{"formula": "Cu6CrMn2F18", "sg": "P-3m1", "xc": "PBE+U", "cell length a [Å]": 9.213, "c-axis lattice parameter [Å]": 4.633}
{"formula": "HfZr₃Se₈", "sg": "P-4m2", "xc": "PET-MAD-S 1.6 (machine-learned potential)", "mean atomic volume [Å3/atom]": 24}
{"formula": "RbF", "sg": "Fm-3m", "xc": "PBE+D4", "bulk modulus B0 [GPa]": 26, "experimental value": "bulk modulus 26.2 GPa"}
{"formula": "MnNi₂Si", "sg": "P4₂/mmc", "xc": "PW91", "remark": "not the ground state", "calculated energy band gap [eV]": 0.0}
{"formula": "Cd₄Se₃Te", "sg": "Pmm2", "xc": "PET-MAD-S 1.6 (machine-learned potential)", "formation energy per atom [eV atom⁻¹]": -0.7}
{"formula": "LaScO₃", "sg": "P3m1", "case": "at the lattice parameters of LaYO₃", "xc": "GW (G₀W₀@PBE)", "calculated energy band gap [eV]": 5.0, "experimental value": "unstrained LaScO3 (Pnma): band gap 6.0 eV (onset of optical conductivity)"}
{"formula": "TiTaSiGe", "sg": "Pmmm", "xc": "r2SCAN", "cell length a [Å]": 3.599, "b-axis length [Å]": 4.647, "c-axis lattice parameter [Å]": 7.518, "calculated density [g/cc]": 8.702, "mean distance to the closest neighbouring atom [Å]": 2.588, "minimum first-shell distance around Ta [Å]": 2.628}
{"formula": "PbMg₂SeTe₂", "sg": "Imm2", "case": "-1% axial strain in the [010] direction", "xc": "r2SCAN", "electron band mass [m₀]": 0.56}